Experimentally, Sr2AlNbO6 (Fm-3m) has a = 7.786 Å (experimental cell edge). At the HSE level, double perovskite Sr₂AlNbO₆ shows a lattice parameter a of 7.770 Å, a density ρ of 5.538 g cm⁻³, a mean nearest-neighbour distance of 2.086 Å and a mean bond length at the Sr site for 12-fold coordination of 2.747 Å. According to DFT-LDA, PtNi₂Al₃ (space group No. 123) has a DOS within ~0.2 eV of E_F of 0.375 states/eV per atom. According to DFT-LDA, MoSi2-type Ti2Pd (space group I4/mmm) (-0.75% uniaxial strain along [100]) has a DOS within ~0.2 eV of E_F of 0.615 states/eV per atom, a mean Fermi velocity ⟨v_F⟩ of 4.151 10⁵ m/s, an E_strain of 0.495 meV per atom and a uniaxial stress (tension positive) of -1.237 GPa. According to GGA-PBEsol, TaNiCuAl (space group F-43m) has a lowest zone-center optical phonon frequency (negative if imaginary) of 145.4 cm^-1. At the HSEsol+SOC level, IrRhZnAl (space group No. 216) shows a stiffness matrix element C44 of 136.1 GPa, a Voigt-Reuss-Hill Poisson ratio ν_VRH of 0.278, a v_L (polycrystal) of 5.723 km/s, a v_t (polycrystal) of 3.176 km/s and a Debye temperature from elastic wave velocities of 447.8 K. At the r²SCAN level, Y₂CuPd (space group No. 225) shows a density ρ of 6.830 g cm⁻³, a mean nearest-neighbour distance of 3.017 Å, a lattice parameter a of 6.967 Å and a mean distance between the copper site and the 8 closest atoms of 3.017 Å. At the PET-OMAD-S+D3(BJ) (machine-learned potential) level, Ti₂HgCl₄ (space group No. 12) shows an arithmetic mean of the Voigt and Reuss shear moduli of 12.72 GPa, a Hill Young's modulus E_H of 32.10 GPa, a Voigt-Reuss-Hill Poisson ratio ν_VRH of 0.261, a v_L (polycrystal) of 2.905 km/s, a v_t (polycrystal) of 1.652 km/s and a Debye temperature from elastic wave velocities of 194.3 K. As measured, AgGaTe2 (I-42d) has a band gap of 1.32 eV. According to WC, AgGaTe₂ (space group No. 160) has a calculated bandgap of 0.0 eV. At the B1WC level, RbMgBi (space group No. 129) (-0.75% (110) biaxial strain) shows a lowest zone-center optical phonon frequency (negative if imaginary) of 53.31 cm^-1. According to GGA-PBEsol, GaAl₄N₅ (space group No. 44) has a lowest zone-center optical phonon frequency (negative if imaginary) of 154.5 cm^-1, an average electronic part of the relative permittivity of 4.840, a mean κ_lat (T = 300 K) of 103.9 W/(m K), an isotropic average of the lattice thermal conductivity tensor at 300 K in the absence of isotopic disorder of 107.2 W/(m K) and a static refractive index n(0) averaged over directions of 2.200. According to SOGGA, Hg₃CdSeTe₃ (space group No. 25) has a volume of 33 A^3/atom. According to AK13, SrCaMgTe₃ (space group No. 15) has a m_h* (harmonic average over directions) of 0.521 m0. At the GGA-PBEsol level, WSe₃ (space group No. 14) shows an E_f of -0.1 eV atom⁻¹. According to r²SCAN, CaSc2Au3 (space group P4/mmm) (on the lattice of CaY2Au3) has a mean nearest-neighbour distance of 3.022 Å and a mean distance between the scandium site and the 8 closest atoms of 2.989 Å. At the SevenNet-l3i5 (machine-learned potential) level, CoNiW₂P₄ (space group No. 164) shows a volume of 13 A^3/atom. According to DD-PBE0+SOC, In₂Al₃As₅ (space group No. 119) has a calculated minimum direct band gap of 1.253 eV. According to PET-OMat-S (machine-learned potential), monoclinic WP₂ ((100) plane strained biaxially by +3%, remaining dimensions unchanged) has a lowest zone-center optical phonon frequency (negative if imaginary) of 130.1 cm^-1. At the GGA-PBEsol level, Li₂Nb₂Se₃S (space group No. 156) shows a stiffness matrix element C13 of 38.76 GPa, a stiffness matrix element C33 of 114.5 GPa, a stiffness matrix element C44 of 47.94 GPa, a Voigt-Reuss-Hill Poisson ratio ν_VRH of 0.216, a v_L (polycrystal) of 5.094 km/s and a v_t (polycrystal) of 3.066 km/s. According to PET-MAD-S 1.6 (machine-learned potential), W₃VN₄ (space group No. 6) (remark: without LO-TO splitting) has a top zone-centre optical mode of 732 cm^-1. According to DFT-LDA, MgRuNiAl (space group No. 216) (remark: without LO-TO splitting) has a top zone-centre optical mode of 358 cm^-1. At the GGA-PBEsol level, L12 NbRu3 (space group Pm-3m) (-0.8% biaxial strain in the (111) plane) (remark: without LO-TO splitting) shows a top zone-centre optical mode of 218 cm^-1. At the PET-OMat-S (machine-learned potential) level, Sn₃Ge₂ (space group No. 44) (2 GPa) (remark: without LO-TO splitting) shows a top zone-centre optical mode of 231 cm^-1. According to GGA-PBEsol, KGeO2H (space group Cmcm) has a density ρ of 2.105 g cm⁻³, a mean nearest-neighbour distance of 1.818 Å, a lattice parameter a of 6.640 Å, a b-axis lattice constant of 9.144 Å, a lattice parameter c of 7.521 Å and a mean distance between the germanium site and the 3 closest atoms of 1.638 Å. According to GGA-PBEsol, pyrite-type GeN₂ (20 GPa) has a calculated bandgap of 3.1 eV. According to GGA-PBEsol, BaAgZnAl₂ (space group No. 44) has a bulk modulus B_0 of 56 GPa. According to HSE, OsSi₂ (space group No. 123) (remark: doubtful) has a mean Fermi velocity ⟨v_F⟩ of 4.887 10⁵ m/s. At the PET-OMAD-S (machine-learned potential) level, Sc4CuAg3 (space group Im-3m) shows a volume of 19 A^3/atom. At the PET-MAD-S 1.6 (machine-learned potential) level, Ta₂W₃Ti₂ (space group No. 166) shows an E_f of -0.1 eV atom⁻¹. According to PET-OMat-S (machine-learned potential), Al₅P₄As (space group No. 160) has a bulk modulus B_0 of 79 GPa. According to HSE, NaFeO₆Cl (space group No. 149) (remark: without LO-TO splitting) has a top zone-centre optical mode of 851 cm^-1. According to HSE, CaPdGa₂Pb (space group No. 107) has a bulk modulus B_0 of 61 GPa. According to r2SCAN+rVV10, Sn₃GeO₄ (space group No. 107) has a volume of 16 A^3/atom.